LDA predicts that TiF2Br2 (Cmmm, No. 65) ((010) plane strained biaxially by +2%, remaining dimensions unchanged) has a calculated band gap of 0.43 eV.

vdW-DF-C09 predicts that MgPd6Au (P4/mmm, No. 123) has a calculated band gap of 0.00 eV.

PBEsol gives NbSnC2 (P-4m2, No. 115) a density of 6.465 g/cm³, a mean distance to the nearest neighbour of 2.112 Å, a lattice constant a of 3.485 Å, a lattice constant c of 4.983 Å and a mean distance from the Nb site to its 4 nearest neighbours of 2.081 Å.

PBE+D3(BJ) gives Ag2H2PCl (Amm2, No. 38) (P = 6 GPa) a density of states within about 0.2 eV of the Fermi level of 0.067 states/eV per atom.

PBEsol predicts that RhPd (P4/mmm) (-3.6% uniaxial strain along [110], other dimensions held) has a mean distance to the nearest neighbour of 2.652 Å, a shortest distance from Rh to its first shell of neighbours of 2.652 Å and a longest distance from Rh to its first shell of neighbours of 2.701 Å.

PBE gives Sn3CO8 (P3m1, No. 156) (using the Sn3SiO8 cell parameters) a mean distance to the nearest neighbour of 1.728 Å and a mean distance from the C site to its 4 nearest neighbours of 1.434 Å.

PBEsol gives TiTaN2 (R-3m) a volume of 9.9 Å³/atom.

Stillinger-Weber (force field) gives ordered ZnS0.5Se0.5 (P3m1, No. 156) (under biaxial strain of -0.5% in the (0001) plane) a volume of 21.3 Å³/atom.

GW (G0W0@PBE) gives LiBaGaP2 (I-4m2, No. 119) a calculated band gap of 0.93 eV.

In experiments on CuSO4 (Pnma), the volume is 11.36 Å³/atom (diffraction). SevenNet-l3i5 (machine-learned potential) gives CuSO4 (copper(II) sulfate) (F-43m, No. 216) a volume of 20.6 Å³/atom.

LDA gives ordered Ta0.5Nb0.5N (P-6m2, No. 187) (+4.5% axial strain in the [11-20] direction) a density of states within about 0.2 eV of the Fermi level of 0.083 states/eV per atom, an energy relative to the unstrained cell of 33.36 meV/atom and a uniaxial stress, positive in tension of 22.39 GPa.

Tersoff (force field) gives 3C-SiC (F-43m) (-0.5% biaxial strain in the (111) plane) a lowest optical phonon at the zone centre (negative if imaginary) of 993.6 cm⁻¹.

PBE gives Ta (tantalum) (Im-3m, No. 229) a density of states within about 0.2 eV of the Fermi level of 1.354 states/eV per atom and a mean Fermi velocity of 5.846 10⁵ m/s.

Measurements on unstrained InTe (tetragonal, I4/mcm) find a hole mass of 0.26 m_e. PBE+D3(BJ) gives InTe (indium monotelluride) (P-6m2, No. 187) (under biaxial strain of -0.75% in the (0001) plane) a hole mass (harmonic mean over directions) of 0.109 m_e, an energy relative to the unstrained cell of 1.018 meV/atom and a mean in-plane stress, positive in tension of -0.477 GPa.

PBEsol predicts that ordered NbW0.5Mo0.5Se4 (Pmm2, No. 25) (remark: doubtful) has a density of states within about 0.4 eV of the Fermi level of 0.484 states/eV per atom.

r2SCAN predicts that MoPtSi (F-43m) has a volume of 17.1 Å³/atom.